Computed values

According to GW (G₀W₀@r2SCAN), Ag3Sc(PO4)2 (C2/m) has a calculated direct gap E_g^dir of 3.99 eV, a QP weight at the VBM of 0.77, a renormalisation factor Z at the conduction-band minimum of 0.82, a calculated fundamental gap including spin–orbit effects of 3.84 eV and a calculated smallest direct gap including spin–orbit coupling (SOC) of 3.95 eV.

At the GW (G₀W₀@r2SCAN) level, ordered Sr0.5Ca0.5SiP2 (I-4) shows a calculated direct gap E_g^dir of 2.41 eV, a QP weight at the VBM of 0.76, a renormalisation factor Z at the conduction-band minimum of 0.78, a calculated fundamental gap including spin–orbit effects of 2.31 eV and a calculated smallest direct gap including spin–orbit coupling (SOC) of 2.41 eV.

According to HSE06, IrAsS (Pmn2_1) has a calculated direct gap E_g^dir of 2.31 eV, a calculated fundamental gap including spin–orbit effects of 1.62 eV and a calculated smallest direct gap including spin–orbit coupling (SOC) of 2.19 eV.

According to r2SCAN+U, BaYCuFeO5 (P4mm) has a calculated direct gap E_g^dir of 1.27 eV.

At the HSE06 level, Ba2Ni(BO3)2 (R-3m) shows a calculated direct gap E_g^dir of 5.26 eV.

According to HSE06, CrH2P3O10·2H2O (P2/c) has a calculated direct gap E_g^dir of 5.46 eV.

At the HSE06 level, Zr(AsO4)F (C2/m) shows a calculated direct gap E_g^dir of 6.53 eV and a calculated fundamental gap including spin–orbit effects of 6.50 eV.

At the HSE06 level, C16H12N2S2 (P2_1/m) shows a calculated direct gap E_g^dir of 2.46 eV and a calculated fundamental gap including spin–orbit effects of 2.46 eV.

According to HSE06, Sr3Mn2O6 (I4/mmm) has a calculated direct gap E_g^dir of 2.62 eV.

According to r2SCAN, ordered BaMgGe0.5Si0.5 (P-6m2) has a calculated direct gap E_g^dir of 0.31 eV.

At the r2SCAN+rVV10 level, C5H16ClN2O4PPd (P-1) shows a calculated direct gap E_g^dir of 2.51 eV.

According to HSE06, Li2YbGeOS3 (Cm) has a calculated direct gap E_g^dir of 2.40 eV, a calculated fundamental gap including spin–orbit effects of 1.79 eV and a calculated smallest direct gap including spin–orbit coupling (SOC) of 1.81 eV.

According to HSE06, Ce2PbAt2 (P-3m1) has a calculated direct gap E_g^dir of 0.48 eV.

According to HSE06, Ag4Hg3Sn2Se9 (P1) has a calculated direct gap E_g^dir of 1.00 eV, a calculated fundamental gap including spin–orbit effects of 0.95 eV and a calculated smallest direct gap including spin–orbit coupling (SOC) of 0.95 eV.

At the HSE06 level, Li2Se2O7 (Pnma) shows a calculated direct gap E_g^dir of 5.29 eV and a calculated fundamental gap including spin–orbit effects of 5.29 eV.

At the HSE06 level, TiVMo2O6 (R3) shows a calculated direct gap E_g^dir of 2.12 eV.

At the HSE06 level, C11H12Cl4CuN2 (C2/c) shows a calculated direct gap E_g^dir of 3.16 eV.

At the r2SCAN+U level, RbNaUCl6 (P-31c) shows a calculated direct gap E_g^dir of 1.93 eV and a calculated fundamental gap including spin–orbit effects of 1.58 eV.

At the HSE06 level, MgNiSiO4 olivine shows a calculated direct gap E_g^dir of 5.66 eV.

According to HSE06, C4H18N2O9P2Zn (P-1) has a calculated direct gap E_g^dir of 6.83 eV and a calculated fundamental gap including spin–orbit effects of 6.83 eV.

According to HSE06, Li4NiSbO6 (C2) has a calculated direct gap E_g^dir of 2.39 eV and a calculated fundamental gap including spin–orbit effects of 2.28 eV.

According to HSE06, FrCuMgSe2 (Cmme) has a calculated direct gap E_g^dir of 3.26 eV, a calculated fundamental gap including spin–orbit effects of 3.24 eV and a calculated smallest direct gap including spin–orbit coupling (SOC) of 3.24 eV.

At the HSE06 level, Cs2Ce2ZrSe6 (C2/m) shows a calculated direct gap E_g^dir of 2.72 eV.

At the HSE06 level, AcOI (P4/nmm) shows a calculated direct gap E_g^dir of 4.81 eV, a calculated fundamental gap including spin–orbit effects of 4.42 eV and a calculated smallest direct gap including spin–orbit coupling (SOC) of 4.42 eV.

At the r2SCAN level, Hf2ZrNi4Bi2Sb2 (I-42m) shows a calculated direct gap E_g^dir of 0.99 eV and a calculated fundamental gap including spin–orbit effects of 0.65 eV.

At the HSE06 level, HfNb3O6 (R-3) shows a calculated direct gap E_g^dir of 2.23 eV, a calculated fundamental gap including spin–orbit effects of 2.00 eV and a calculated smallest direct gap including spin–orbit coupling (SOC) of 2.22 eV.

At the HSE06 level, Tl2Np2HfS6 (C2/m) shows a calculated direct gap E_g^dir of 1.99 eV.

At the HSE06 level, C4H8Br4O2Sn (Pbcn) shows a calculated direct gap E_g^dir of 3.25 eV, a calculated fundamental gap including spin–orbit effects of 3.16 eV and a calculated smallest direct gap including spin–orbit coupling (SOC) of 3.19 eV.

According to HSE06, Eu2MgReO6 (P21/c) has a calculated direct gap E_g^dir of 0.12 eV.

According to GW (G₀W₀@r2SCAN), Sr7Hf(BO3)6 (R-3) has a calculated direct gap E_g^dir of 7.34 eV, a QP weight at the VBM of 0.79, a renormalisation factor Z at the conduction-band minimum of 0.86, a calculated fundamental gap including spin–orbit effects of 7.31 eV and a calculated smallest direct gap including spin–orbit coupling (SOC) of 7.33 eV.

At the HSE06 level, TlNiPuF6 (P-31c) shows a calculated direct gap E_g^dir of 3.86 eV.

When BiSCl (Pnma) is measured, the band gap is 1.89 eV (SbSI type) and the band gap is 1.89 eV (experimental value quoted from Springer Materials). According to HSE06, demicheleite-(Cl) (bismuth sulfochloride) has a calculated direct gap E_g^dir of 2.65 eV, a calculated fundamental gap including spin–orbit effects of 1.89 eV and a calculated smallest direct gap including spin–orbit coupling (SOC) of 1.98 eV.